Calculated properties

Formula & Symmetry & System & Functional & Remark & Calculated min. direct gap [eV] & experiment \\
\hline
InAlO3 & R-3c & - & HSE06 hybrid DFT & - & 3.595 & - \\
tetragonal Li6O2ClBr & #123 & +3.6% uniaxial strain along [001] & GW (G0W0@PBE) & - & 6.522 & - \\
rhombohedral PbBrI & #160 & +2.4% biaxial strain in the (0001) plane & HSE06@PBE & - & 3.092 & - \\
Ba2BiTaO6 & R-3 & +0.8% biaxial strain in the (10-10) plane & HSE06@PBE & doubtful: the cells may differ in a second way, such as a distortion that only some of them made, so their differences needn't come from the stated change & 3.611 & Ba2BiTaO6 (R-3): band gap 3.2 eV (film, 40 nm, optical absorption) \\
trigonal Mg2Cd4S3Se3 & #156 & at 2 GPa & HSE06@PBE & - & 1.938 & - \\
trigonal ScGaN2 (scandium gallium nitride) & #156 & at 3 GPa & LAK & - & 3.043 & - \\
SnGeSe2 & Cmc21 & +2.4% biaxial strain in the (100) plane & HSE06@PBE & - & 0.554 & - \\
layered hexagonal scandium mononitride & - & -1% uniaxial strain along [0001] & PBEsol0 & - & 2.905 & unstrained ScN (rock-salt, Fm-3m): smallest direct gap 2.1 eV \\
Ca2HfZrO6 & P4/mmm & - & HSE06@PBE & - & 5.761 & - \\
LiTaO3 & C2/c & -3% biaxial strain in the (100) plane & PBE0@PBE & - & 6.717 & unstrained LiTaO3 (R3c): smallest direct gap 4.9 eV (298 K) \\
MgZn2O3 & P3m1 & - & r2SCANh & - & 2.569 & MgZn2O3 (alloy, P63mc): band gap 3.99 eV (film, optical transmission) \\
trigonal stannic oxide & #154 & - & r2SCANh & - & 3.178 & SnO2 (rutile, P42/mnm): band gap 3.7 eV (0 K) \\